Simulation summary

At the PBE level, pyrochlore Nd2Zr2O7 shows a compressional wave velocity vp of 6.68 km s⁻¹, a vT of 3.74 km s⁻¹ and a Debye temperature TD of 512 K. In experiments on it, the Debye temperature is 514 K (pyrochlore, powder, calorimetric, heat capacity).

At the vdW-DF3-opt2 level, rock-salt VO shows a compressional wave velocity vp of 7.61 km s⁻¹, a vT of 4.22 km s⁻¹ and a Debye temperature TD of 636 K. Experimentally, VO (Fm-3m) has a Debye temperature of 614 K.